Simulation summary

F6KOs (R-3); r²SCAN; atomic volume 14 A^3/atom; vs experimental value: volume 15.14 Å³/atom (diffraction)
C3NbV2W (Cm); PBEsol; atomic volume 11 A^3/atom
Cr12Sn3Si (Fm-3); HSE06; atomic volume 13 A^3/atom
CoCu2O5Si (C2/m); PBEsol (remark: doubtful); atomic volume 11 A^3/atom
Al3AsBiGaP2 (Cm); HISS; atomic volume 23 A^3/atom
La8NP3S3 (R-3m); GAM; atomic volume 28 A^3/atom
Ga4NAsPSb (C2); PET-MAD-S 1.6 (machine-learned potential); atomic volume 20 A^3/atom
MoN3Y (C2/c); r²SCAN; atomic volume 15 A^3/atom
As2Fr2Ge (Ibam); HSE06; atomic volume 39 A^3/atom
NNb3 (Pnma); PET-OMat-S (machine-learned potential); atomic volume 15 A^3/atom
Co4CuFePt6 (Pmm2); PBEsol; atomic volume 13 A^3/atom
Rb3K2AgSb2 (R-3m); PBEsol; atomic volume 38 A^3/atom
Nb7Ti (I4/mmm); r²SCAN; atomic volume 18 A^3/atom
Po (Pm-3m); HSE06; atomic volume 36 A^3/atom; vs experimental value: volume 37.43 Å³/atom (283 K, diffraction)
C3HfSi2 (Imm2); PBEsol; atomic volume 12 A^3/atom
GaKTe2 (I-42d); PBEsol; atomic volume 35 A^3/atom